[PBEsol] Ag2SrTe2 (space group No. 164) (remark: without LO-TO splitting): ω_max(Γ) = 130 cm⁻¹
[HSE06] ZnCd4SeTe4 (space group No. 119), (001) biaxial strain, ε_∥ = -2.25%, ε_⊥ = 0 (remark: without LO-TO splitting): ω_max(Γ) = 195 cm⁻¹
[PBEsol] Au3Cu (space group Pm-3m) (remark: without LO-TO splitting): ω_max(Γ) = 167 cm⁻¹
[MACE-MPA-0+D3(BJ) (machine-learned potential)] Sr4AsBiO (space group No. 107) (remark: without LO-TO splitting): ω_max(Γ) = 297 cm⁻¹
[r2SCAN] GaSc2N3 (space group No. 139), at 6 GPa (remark: without LO-TO splitting): ω_max(Γ) = 694 cm⁻¹
[r2SCAN] HgCd3S2Te2 (space group No. 156), at 6 GPa (remark: without LO-TO splitting): ω_max(Γ) = 308 cm⁻¹
[HSE06] ScRbGeCl6 (space group No. 149), (10-10) in-plane biaxial strain of -2.25% (remark: without LO-TO splitting): ω_max(Γ) = 306 cm⁻¹
[LDA] Hf2MoAg (space group Fm-3m) (remark: without LO-TO splitting): ω_max(Γ) = 181 cm⁻¹
[HSE06] Y2NBi (space group No. 129) (remark: without LO-TO splitting): ω_max(Γ) = 509 cm⁻¹
[r2SCAN] AlNaS2 (space group No. 122), cell parameters taken from AgAlS2 (remark: without LO-TO splitting): ω_max(Γ) = 470 cm⁻¹
[r2SCAN] PtLa4 (space group No. 10) (remark: without LO-TO splitting): ω_max(Γ) = 129 cm⁻¹
[r2SCAN] NiPt4Co (space group No. 123), [100] axis strained uniaxially by +0.75% (remark: without LO-TO splitting): ω_max(Γ) = 249 cm⁻¹
[PET-OMat-S (machine-learned potential)] HgCd2MgSeTe3 (space group No. 8) (remark: without LO-TO splitting): ω_max(Γ) = 255 cm⁻¹
[PBEsol] tetragonal scheelite bismuth vanadium tetraoxide (space group No. 88) (remark: without LO-TO splitting): ω_max(Γ) = 806 cm⁻¹; vs observed: BiVO4 (monoclinic scheelite (clinobisvanite), C2/c): highest zone-centre phonon = 826 cm⁻¹ (powder, Raman spectroscopy)
[HSE06] GeSi4 (space group No. 119), at 1.5 GPa (remark: without LO-TO splitting): ω_max(Γ) = 519 cm⁻¹
[PBEsol] InAl2B2As5 (space group R3m) (remark: without LO-TO splitting): ω_max(Γ) = 621 cm⁻¹